Calculated properties

Calculations on an ordered monolayer of the sulfonic acid C8H18O3S (R-SO3H → RSO3* + H*, R = octyl, H* on a surface anion) on bare rutile TiO2(110) (2.61 molecules per nm², 1 per cell) with r2SCAN+rVV10 on rev-vdW-DF2 geometries (remark: this kind of calculation missed its lab check; sensitive to the slab's thickness; such changes were mostly too negative) yield a work function change upon coating (vacuum level shift, no band bending) of -1.09 eV.
With r2SCAN on HSE06 geometries, we obtain for the (Mg_Hf + Sc_Hf) complex in m-hafnium dioxide (charge 0, spin 1/2, about C1 symmetry, nucleus: Sc with 7 O at 2.10 to 2.28 Å, part of the defect, 2.28 Å from the atom with the most spin) (remark: transition-metal guests' couplings missed their lab check) a ⁴⁵Sc isotropic hfc constant of -5.46 MHz and an axial ⁴⁵Sc HFC parameter b (A∥ = A_iso + 2b) of 0.74 MHz.
Calculations on the reaction GeH3(g) + H* → GeH4(g) (abstraction by a radical) at a surface Sn atom next to Ge on Ge(001)-(2×1)-H surface (2.56 nm² slab cell) with r2SCAN+rVV10 (remark: this method missed its lab check on barriers; no saddle was found) yield an Ea (relative to the path's starting point) of 0.00 eV and an overall energy barrier including desorption (largest rise from any state to a later one) of 0.16 eV.
With optB88-vdW on rev-vdW-DF2 geometries, we obtain for an ordered monolayer of the carboxylic acid C7H6O2 (R-COOH → RCOO* + H*, R = phenyl, H* on a surface anion) on bare (100) surface of MgO (remark: this kind of calculation missed its lab check) an energetically most favorable coverage on a per-molecule basis (out of 3.25, 3.79 and 4.55) of 3.79 molecules/nm².
Measurements on TiSi2 (P6422) find a = 4.69, c = 6.49 Å (film, Bragg-Brentano X-ray diffraction). With r2SCAN meta-GGA, we obtain for TiSi2 (P6222) (C40 structure) a cell parameter a of 4.706 Å and a lattice parameter c of 6.559 Å.
Calculations on the reaction Ru(acac)2(CO)2* → Ru(CH3C(O)CC(CH3)O)(acac)(CO)2* + H* on Al-terminated RuAl(100) precovered with 4.3 C2H5 per nm² (1.61 nm² cell, acac: acetylacetonate) with harmonic transition-state theory on RPBE//rev-vdW-DF2 (remark: any barrier to entering the layer is left out; may be too fast, as any rise to the separated fragments isn't counted) yield a common logarithm of the reaction probability per surface collision from the gas phase at 300 °C, layer blocking not included of -37.9.
Calculations on the reaction HfHCp(NH)* → HfCp(NH)* + H* on Hf/N-terminated HfN(100) with harmonic transition-state theory on optB88-vdW//rev-vdW-DF2 (remark: the same calculation in rev-vdW-DF2 missed its lab check on barriers) yield a log10 of the rate constant of the forward reaction in s⁻¹ at 200 °C of 1.6, a log10 of the rate constant of the forward reaction in s⁻¹ at 300 °C of 3.6, a log10 of the rate constant of the forward reaction in s⁻¹ at 400 °C of 5.1 and a log10 of the backward rate constant in site⁻¹ s⁻¹ at 300 °C and unit coverages of 9.0.
Calculations on the gas-phase oxidative addition Rh(CH2CHCH2)(CO) + HF → RhH(CH2CHCH2)F(CO) with CCSD(T)//ωB97X-D3(BJ) (remark: the same calculation in ωB97M-V missed its lab check on transition metals' reaction enthalpies) yield a ΔH of reaction at 298 K of -10.8 kJ/mol.